{"compound": "Sr3MnO", "space_group": "Pm-3m", "method": "PET-OMat-S (machine-learned potential)", "volume [Å³ per atom]": 29.5}
{"compound": "TaW₃C₂N₂", "space_group": "Cm, no. 8", "system": "under uniaxial strain of -0.8% in the [001] direction", "method": "r²SCAN", "volume [Å³ per atom]": 10.4}
{"compound": "C₁₀H₈N₆", "space_group": "P2₁, no. 4", "system": "pressurized to 0.5 GPa", "method": "r²SCAN+D3(BJ)", "volume [Å³ per atom]": 9.8, "expt.": "C10H8N6 (P21) at ambient pressure: volume = 9.85 Å³/atom (296 K, diffraction)"}
{"compound": "La-Li-Al-Pb compound La₂Li₃AlPb₄", "space_group": "P4̄m2, no. 115", "method": "PET-OMat-S (machine-learned potential)", "volume [Å³ per atom]": 24.9}